DFT results

- fluorite-type PtGa2 [Fm-3m, cubic]: GGA-PBEsol lattice constant a 5.920 Å, volumetric mass density 10.71 g/cm3, average nearest-neighbor distance 2.564 Å, d_min(Pt–first shell) 2.564 Å, distance from Pt to its farthest first-shell neighbor 2.564 Å; vs experimental value: a = 5.92 Å (fluorite, 298 K)
- zinc-blende CdS [F-43m, cubic]: PET-OMat-S (machine-learned potential) V/N 26.1 A^3/atom; vs experimental value: volume 24.81 Å³/atom (diffraction)
- Zr2TaC3 [P-3m1, trigonal]: GGA-PBEsol density of states N(E) averaged over approximately EF ± 0.2 eV 0.252 states/eV per atom, orientationally averaged unscreened plasma frequency 5.099 eV, ħω_p,ab 5.028 eV, c-axis Drude plasma frequency 5.238 eV, directionally averaged resistivity–mean free path product 13.00 10⁻¹⁶ Ω m², in-plane ρλ product 13.30 10⁻¹⁶ Ω m²
- Zr4CN3 [Pm-3m, cubic]: revPBE V/N 12.4 A^3/atom